Simulation summary

## orthorhombic Y2AlSi2 in #71
DFT-PBEsol results
volume: 19.8 Å³ per atom
experimental value: volume 20.17 Å³/atom (diffraction)

## Cs2CuScCl6 in P-3m1
DFT-PBEsol results
volume: 26.7 Å³ per atom

## orthorhombic TiSi2O6 in #21
DFT-PBEsol results
volume: 15.7 Å³ per atom

## orthorhombic InLiO in #28
rev-vdW-DF2 results
volume: 15.8 Å³ per atom

## cubic Cs2TlBiBr6 in #225
PET-OMAD-S (machine-learned potential) results
volume: 40.9 Å³ per atom

## monoclinic SiGe2N4 in #11, biaxially strained by +1% in the (001) plane
DFT-PBEsol results
volume: 12.0 Å³ per atom

## monoclinic GeSi3 in #8, under uniaxial strain of -1% in the [001] direction
DFT-PBE results
volume: 22.8 Å³ per atom

## CuAu-ordered Ga2AsP, biaxially strained by +1% in the (001) plane
GFN1-xTB (tight binding) results
volume: 23.4 Å³ per atom

## monoclinic Ge7Si5 in #8
AM05 results
volume: 21.9 Å³ per atom

## BaAu2 in P6/mmm
DFT-PBEsol results
volume: 27.3 Å³ per atom
experimental value: volume 27.44 Å³/atom (diffraction)

## Fe3Co in P4/mmm
PET-OMat-S (machine-learned potential) results
volume: 11.5 Å³ per atom

## monoclinic TaPt2Te6 in #12
r2SCAN+D3(BJ) results
volume: 26.8 Å³ per atom

## rhombohedral FeAg in #166, biaxially strained by -0.8% in the (10-10) plane
EAM (force field) results
volume: 14.8 Å³ per atom

## Li2PdIn in F-43m
vdW-DF2 results
volume: 18.0 Å³ per atom

## rhombohedral boron subphosphide (B6P) in #166, biaxially strained by -2% in the (10-10) plane
DFT-PBEsol results
volume: 8.4 Å³ per atom

## cubic Sr2ZrTiO6 in #225
DFT-PBEsol results
volume: 12.9 Å³ per atom